MgYCu4 (F-43m), neutral Y-on-Mg antisite, 24-atom cell
functional: DFT (PBEsol)
DOS within ~0.4 eV of EF: 0.552 states/eV per atom

trigonal Ta2TiSi2C5 (No. 156), boron at the carbon position (next to 4 Si), 1 in 15
functional: DFT (PBEsol)
DOS within ~0.4 eV of EF: 0.286 states/eV per atom

TiFePd4 (Cmmm), neutral Pd vacancy (site 1 of 2), 36-atom cell
functional: r2SCAN meta-GGA
remark: doubtful
DOS within ~0.4 eV of EF: 0.640 states/eV per atom
spin polarization near the Fermi level: -43.18 %
net spin magnetisation per cell: 17.49 Bohr magnetons
highest spin moment of any atom: 3.167 Bohr magnetons

cubic Ag3AsO4 (silver arsenate) (No. 218)
functional: DFT-LDA
DOS within ~0.4 eV of EF: 0.316 states/eV per atom

Pt7Cu (Fm-3m), Ag substituting for Cu, 1 in 4
functional: TASK
DOS within ~0.4 eV of EF: 1.073 states/eV per atom

HfTaFe4 (F-43m), Nb substituting for Ta, 25% Nb
functional: MS-PBEl
DOS within ~0.4 eV of EF: 0.768 states/eV per atom
spin polarization near the Fermi level: -21.78 %
net spin magnetisation per cell: 26.45 Bohr magnetons
highest spin moment of any atom: 1.995 Bohr magnetons

tetragonal Zr2Si (dizirconium silicide) (No. 140), magnesium at the zirconium position, 1 in 16
functional: HSE06 hybrid DFT
DOS within ~0.4 eV of EF: 0.487 states/eV per atom

K8Na3Tl13 (R-3m), Cs substituting for K (12-fold site), 1 in 8
functional: DFT (PBEsol)
DOS within ~0.4 eV of EF: 0.454 states/eV per atom

orthorhombic WSnS4 (No. 59)
functional: HISS
DOS within ~0.4 eV of EF: 0.192 states/eV per atom

triclinic AuCuSn2 (No. 1)
functional: DFT (PBEsol)
DOS within ~0.4 eV of EF: 0.367 states/eV per atom

A15 niobium-tin (No. 223), hafnium at the niobium position, 1 in 24
functional: OFR2
DOS within ~0.4 eV of EF: 1.155 states/eV per atom

Ca2Pd4SnSi3 (P-4m2), In substituting for Sn, 1 in 4
functional: HSE12
DOS within ~0.4 eV of EF: 0.342 states/eV per atom

rhombohedral Cu2CoTi3S8 (No. 166), phosphorus at the sulfur position (next to 1 Cu and 3 Ti), 1 in 16
functional: r2SCAN meta-GGA
DOS within ~0.4 eV of EF: 0.326 states/eV per atom
spin polarization near the Fermi level: 31.72 %
net spin magnetisation per cell: 0.881 Bohr magnetons
highest spin moment of any atom: 0.585 Bohr magnetons

tetragonal UPTe (No. 139), neutral tellurium on the phosphorus site, 30-atom cell
functional: HSE06 hybrid DFT
DOS within ~0.4 eV of EF: 0.222 states/eV per atom
spin polarization near the Fermi level: 3.02 %
net spin magnetisation per cell: 20.09 Bohr magnetons
highest spin moment of any atom: 1.873 Bohr magnetons

ScPdP (P31m), Pt substituting for Pd, 1 in 9
functional: DFT (PBEsol)
remark: doubtful: the average over energy may be far from the value at the Fermi level itself, and can even change the other way
DOS within ~0.4 eV of EF: 0.287 states/eV per atom

tetragonal NbVAl2 (No. 123), chromium at the vanadium position, 25% Cr
functional: HSE06 hybrid DFT
remark: doubtful
DOS within ~0.4 eV of EF: 0.304 states/eV per atom
spin polarization near the Fermi level: 12.52 %
net spin magnetisation per cell: 1.405 Bohr magnetons
highest spin moment of any atom: 3.523 Bohr magnetons

Sc2FeSiGe (C2/m)
functional: DFT (PBEsol)
DOS within ~0.4 eV of EF: 0.674 states/eV per atom
arithmetic mean of the Voigt and Reuss shear moduli: 75.64 GPa
Hill Young's modulus EH: 188.6 GPa
Poisson's ratio (Voigt–Reuss–Hill average): 0.246
longitudinal acoustic velocity (polycrystalline average): 6.651 km s⁻¹
isotropic aggregate VS: 3.858 km s⁻¹

rhombohedral SrInB2O6 (No. 148), neutral strontium vacancy, 40-atom cell
functional: HSE06 hybrid DFT
remark: doubtful: the average over energy may be far from the value at the Fermi level itself, and can even change the other way
DOS within ~0.4 eV of EF: 0.386 states/eV per atom

trigonal V8Ga2C3N3 (No. 164), iron at the gallium position, 25% Fe
functional: DFT (PBEsol)
DOS within ~0.4 eV of EF: 0.627 states/eV per atom
spin polarization near the Fermi level: -1.81 %
net spin magnetisation per cell: 1.335 Bohr magnetons
highest spin moment of any atom: 1.647 Bohr magnetons

cubic PdAgTl2Cl6 (No. 225), tin at the thallium position, 1 in 8
functional: DFT (PBEsol)
DOS within ~0.4 eV of EF: 0.241 states/eV per atom

Ni4GeSi3 (Cmc21)
functional: SCAN+rVV10
DOS within ~0.4 eV of EF: 0.276 states/eV per atom

monoclinic La3Ag3Zn8 (No. 12), neutral silver vacancy (next to 4 Ag and 4 Zn), 28-atom cell
functional: DFT (PBEsol)
DOS within ~0.4 eV of EF: 0.600 states/eV per atom

tetragonal CaRh2P2 (No. 139)
functional: HSE06 hybrid DFT
DOS within ~0.4 eV of EF: 0.382 states/eV per atom

D03 Fe3Ge
functional: r2SCAN meta-GGA
DOS within ~0.4 eV of EF: 0.785 states/eV per atom
spin polarization near the Fermi level: -51.36 %
highest spin moment of any atom: 2.659 Bohr magnetons
measured: Fe3Ge (Pm-3m): ordered moment 2.2 μB (for Fe, magnetization and Mossbauer spectroscopy)